Mg4Pt2InAl (P-6m2) by PBEsol => lowest optical-branch frequency at the BZ center (negative for an imaginary mode) 56.50 cm^-1
MoNiAl2 (Fm-3m) by LDA => lowest optical-branch frequency at the BZ center (negative for an imaginary mode) 189.5 cm^-1
Sr4SeSBr4 (C2/m) by rVV10 => formation enthalpy -2.32 eV atom⁻¹
Ni-Ag-Cu compound NiAg2Cu3 (P2/m, no. 10) by HSE06 => formation enthalpy 0.15 eV atom⁻¹
Mg-Ga compound MgGa3 (I4/mmm, no. 139) by PBEsol => mean atomic volume 17.8 A^3/atom
CoPtSe4 (cobalt platinum selenide) (P2/m, no. 10), under uniaxial strain of -3% in the [010] direction by PBEsol+DMFT => maximum long-time d-shell magnetic moment in the paramagnetic phase 0.082 μB, largest instantaneous d-shell moment m_inst 1.337 μB, quasiparticle mass enhancement 1/Z 1.103
Na2PtSe2 (Cmc21) by PBEsol => ε(0) 13.4
KLiSe (potassium lithium selenide) (P-6m2, no. 187) by WC => mean atomic volume 25.7 A^3/atom [observed: KLiSe (P4/nmm): volume 24.62 Å³/atom (diffraction)]
K2NaCaF6 (Fm-3m), at 6 GPa by r2SCAN => theoretical band gap 0.00 eV
Cs3F2Cl (P-3m1, no. 164) by r2SCAN+SOC => theoretical band gap 5.53 eV
RbSeO4 (P-1, no. 2) by HSE06 => theoretical minimum vertical band gap 5.741 eV
Li2CdGeS2Te2 (Fmm2) by PET-MAD-S 1.6 (machine-learned potential) => lowest optical-branch frequency at the BZ center (negative for an imaginary mode) 50.38 cm^-1